Computed values

| Crystal | Symmetry | System | Functional | Calculated energy band gap [eV] | experiment |
|---|---|---|---|---|---|
| cuprite-type Ag2O | - | - | HSE06 | 1.18 | band gap 1.34 eV (powder, UV-Vis diffuse reflectance) |
| IrRh5 | - | slab model of the (100) surface, about 13 Å thick ({111} on the underlying cubic axes), with Co for the outermost Rh | LDA | 0.00 | - |
| Sb2SeTe2 | R3m, #160 | 2D form, 1 layer | r2SCAN+D4 | 0.99 | bulk Sb2SeTe2 (alloy, R-3m): band gap 0.42 eV (98 K, FTIR) |
| CdSe2Zn | R3m, #160 | - | HSE06@PBE | 1.60 | CdSe2Zn (alloy, F-43m): band gap 2.1 eV (experimental value quoted from Adachi's 2009 compilation) |